DFT results

Q: What does optB88-vdW give for the LiScS2(11-20) surface (R-3m) (5.5-Å-thick slab)?
A: The ionisation energy is 4.9 eV.

Task: estimate the PET-OMat-S (machine-learned potential) result for MgZnHf4N6I2 (I4/mmm).
Answer: GH 57.16 GPa, E_VRH 146.6 GPa, maximum zone-centre vibrational frequency of the computational cell 690.0 cm-1, alloy formation enthalpy from the P4/mmm parent compounds MgHf2N3I and ZnHf2N3I -1.476 meV atom⁻¹, Poisson's ratio νH in the Hill approximation 0.282 and speed of sound (longitudinal, polycrystalline) 4.593 km/s

Q: What does PW91 give for the SnSiO4(010) surface (Cmmm) (12.9-Å-thick slab)?
A: The computed bandgap energy is 1.4 eV.

Q: What does DFT (PBE) give for the In4AlP5(100) surface (I-4) (4.6-Å-thick slab)?
A: The workfunction is 4.3 eV.

Q: What does SCAN give for the Fe2SbAsS2(010) surface (P-1) (10.8-Å-thick slab) (remark: doubtful)?
A: The workfunction is 4.8 eV.

Q: What does r2SCAN meta-GGA give for Co4HfZrSi2Ge2 (Amm2) (remark: doubtful: it includes the strain energy of another functional's geometry)?
A: The alloy formation enthalpy from the Cmmm parent compounds Co4HfZrSi4 and Co4HfZrGe4 is 1.099 meV atom⁻¹.

Task: estimate the DFT (PBE) result for the FeNiB2(010) surface (Amm2) (8.7-Å-thick slab).
Answer: workfunction 4.6 eV

Q: What does PBE+D3(BJ) give for Sb substituting for S (next to 3 W) in NbWS4 (P-6m2) (1 in 16)?
A: The substitution energy is 2.5 eV.

Task: estimate the PBEsol+D3 result for a neutral phosphorus vacancy defect (site 2 of 3) in Li3AgBe4P4 (I4mm) (pure-element reservoirs, 24-atom supercell) (remark: doubtful: it includes the strain energy of another functional's geometry).
Answer: defect formation energy 3.7 eV

Experimentally, AlSb (F-43m) has a band gap of 1.6 eV.
Q: What does HSE06@PBE give for AlSb (F-43m)?
A: The computed bandgap energy is 1.8 eV.

Task: estimate the PET-MAD-S 1.6 (machine-learned potential) result for Al2PSb (C2).
Answer: B0 63 GPa

Q: What does rVV10 give for Ge3BrI5 (P3m1)?
A: The B0 is 20 GPa.

Q: What does PET-MAD-S 1.6 (machine-learned potential) give for a neutral lead-on-titanium antisite in tetragonal PbTiO3 (P4mm) (pure-element reservoirs, 30-atom supercell)?
A: The defect formation energy is 7.9 eV.

Q: What does SevenNet-l3i5 (machine-learned potential) give for the HfTiGeSi3(100) surface (C2) (8.6-Å-thick slab)?
A: The E_surf is 1.5 J/m2.

Task: estimate the DFT (PBEsol) result for W2MoSi6 (Fmmm).
Answer: DOS within ~0.2 eV of EF 0.080 states/eV per atom

Q: What does revTPSS give for In3Ga3P2Sb4 (P2)?
A: The computed energy of the lowest unoccupied state relative to the highest occupied state is 0.023 eV.

Q: What does PBE+D4 give for a neutral chlorine vacancy defect (next to 1 Mg and 2 Zn) in MgZnCl4 (P2/m) (pure-element reservoirs, 24-atom supercell) (remark: doubtful: it includes the strain energy of another functional's geometry)?
A: The defect formation energy is 4.1 eV.

Q: What does DFT (PBEsol) give for the In4GaPAs4(11-20) surface (R3m) (6.3-Å-thick slab)?
A: The E_surf is 0.6 J/m2.

Task: estimate the HSE06 hybrid DFT result for Y3In2N5 (R-3m).
Answer: computed smallest valence-to-conduction band gap at the same k-point 2.756 eV

Q: What does rev-vdW-DF2 give for a freestanding sheet of GeSb2STe3 (R3m) (2-layer) (remark: doubtful)?
A: The workfunction is 5.4 eV.

Task: estimate the DFT (PBEsol) result for the GdS(110) surface (Fm-3m) (7.8-Å-thick slab) (remark: not the ground state).
Answer: E_surf 1.2 J/m2

Experimentally, Au (Fm-3m) has a = 4.079 Å (fcc, 298 K, X-ray diffraction) and a density of 19.32 g/cm³ (fcc, 273 K).
Task: estimate the DFT (PBEsol) result for Au (Fm-3m).
Answer: a-axis length 4.104 Å, mass per unit volume 18.92 g/cm3, mean nearest-neighbour distance 2.902 Å and smallest interatomic separation 2.902 Å

Task: estimate the DFT-LDA result for Hg substituting for Al in zinc-blende AlP (F-43m) (1 in 16) (remark: doubtful: it includes the strain energy of another functional's geometry).
Answer: substitution energy 2.4 eV

Q: What does DFT (PBEsol) give for the CoPd(11-20) surface (R-3m) (8.0-Å-thick slab)?
A: The workfunction is 4.6 eV.

In the lab, LiF (Fm-3m) shows a band gap of 13.6 eV (direct).
Q: What does HSE06@PBE give for LiF (Fm-3m)?
A: The computed largest energy gap near the Fermi level is 11.54 eV and the computed energy of the lowest unoccupied state relative to the highest occupied state is 11.54 eV.

Q: What does DFT (PBEsol) give for antimony incorporated on the germanium sublattice in GeSi3 (R3m) (+1.5% biaxial strain in the (0001) plane (cubic {111}), 1 in 7 substituted)?
A: The computed largest energy gap near the Fermi level is 0.464 eV and the computed energy of the lowest unoccupied state relative to the highest occupied state is 0.000 eV.

Measurements on SiO2 (P3221) find a volume of 12.58 Å³/atom (diffraction).
Task: estimate the DFT-LDA result for alpha-quartz SiO2.
Answer: volume 11 Å³/atom

Task: estimate the PBE+D3(BJ) result for ZrMoSe4 (Cm).
Answer: a-axis length 12.57 Å, lattice constant b 3.441 Å, cell parameter along the c axis 6.040 Å, mass per unit volume 6.499 g/cm3, mean nearest-neighbour distance 2.575 Å and angle β between the conventional lattice vectors a and c 100.3 °

Task: estimate the DFT (PBEsol) result for CoFe3 (P4/mmm).
Answer: volume 11 Å³/atom

Task: estimate the DFT (PBEsol) result for the ThGe2(001) surface (Cmcm) (4.0-Å-thick slab) (remark: doubtful).
Answer: DOS within ~0.2 eV of EF 0.611 states/eV per atom

Task: estimate the r2SCAN meta-GGA result for a neutral zirconium-on-hafnium antisite (4-fold site) in Hf3ZrO8 (I-42m) (calculated in a cell of 24 atoms).
Answer: mean outward relaxation of the nearest neighbours around the defect 0.023 Å and largest atomic shift in the host crystal 0.023 Å

Task: estimate the MACE-MPA-0 (machine-learned potential) result for sulfur incorporated on the nitrogen sublattice in rock-salt TiN (1 out of 16).
Answer: substitution energy 2.4 eV